Formula	Symmetry	Case	Method	Remark	Result	experimental value
strontium titanium oxide SrTiO3	No. 74	-0.5% uniaxial strain along [100]	DFT (PBEsol)	-	lattice constant a 5.480 Å; lattice constant b 7.787 Å; lattice constant c 5.531 Å; density 5.164 g/cm³; mean distance to the nearest neighbour 2.079 Å; shortest distance from Ti to its first shell of neighbours 1.951 Å	unstrained SrTiO3 (Pm-3m): density 5.12 g/cm³ (293 K)
Ge2HfTiO6	Pmm2	-	SevenNet-0 (machine-learned potential)	-	lowest optical phonon at the zone centre (negative if imaginary) -175.3 cm⁻¹	-
hcp Ir	-	at 15 GPa	DFT (PBEsol)	-	calculated band gap 0.00 eV	Ir (Fm-3m) at ambient pressure: band gap 0 eV (a metal, no gap)
hafnium molybdenum nitride HfMoN2	No. 187	on the lattice of HfZrN2	DFT (PBE)	doubtful	mean Fermi velocity 3.167 10⁵ m/s	-
CuPt-ordered InGaAs2	R3m	+2.4% biaxial strain in the (0001) plane, other dimensions held	DFT (PBEsol)	doubtful: so small a gap may close between the k-points	calculated band gap 0.03 eV	Ga0.5In0.5As (alloy, F-43m): band gap 0.72 eV (polycrystal, 300 K, direct, n = 5e16 to 2.5e18 cm-3, photoconductivity)
tin oxide SnO	-	atomically thin sheet, +2% uniaxial strain in its plane, at right angles to a shortest lattice vector	WC	-	ionization potential 5.46 eV	-
lithium niobium oxide LiNbO3	No. 12	-	DFT (PBE)	doubtful: it includes the strain energy of another functional's geometry	energy relative to the R-3c structure 8.99 meV/atom	-
Pb2HfSnO6	Pmm2	-	DFT (PBE)	doubtful: it includes the strain energy of another functional's geometry	formation energy -1.93 eV per atom	-
c-BP	-	+2.25% biaxial strain in the (001) plane, other dimensions held	DFT (PBE)	-	static dielectric constant 9.3	unstrained BP (F-43m): static permittivity 11
Br2Cl2NaSb	No. 6	+3% biaxial strain in the (100) plane	PET-MAD-S 1.6+D3(BJ) (machine-learned potential)	-	volume 30.1 Å³ per atom	-
beryllium bismuth chloride Be2BiCl	No. 156	-	PBE+D3(BJ)	-	density 5.362 g/cm³; mean distance to the nearest neighbour 2.283 Å; lattice constant a 4.218 Å; lattice constant c 5.276 Å; mean distance from the Cl site to its 4 nearest neighbours 2.351 Å	-
H2NbSe6Ta	No. 146	-	PBE+D3(BJ)	-	density of states within about 0.2 eV of the Fermi level 0.302 states/eV per atom	-
B2 CuPd	-	+2% biaxial strain in the (001) plane	SevenNet-0 (machine-learned potential)	-	volume 13.8 Å³ per atom	unstrained CuPd (Pm-3m): volume 13.34 Å³/atom (diffraction)
W2SeTe3	P3m1	+3.6% biaxial strain in the (0001) plane, other dimensions held	rVV10	without LO-TO splitting	highest zone-center phonon frequency 245 cm⁻¹	-
C40 Si2V	No. 181	-1.5% biaxial strain in the (10-10) plane	DFT (PBE)	-	volume 12.5 Å³ per atom	unstrained Si2V (P6422): volume 12.82 Å³/atom (diffraction)
barium tungsten selenide Ba3WSe6	No. 225	-	PET-MAD-S 1.6 (machine-learned potential)	without LO-TO splitting	highest zone-center phonon frequency 276 cm⁻¹	-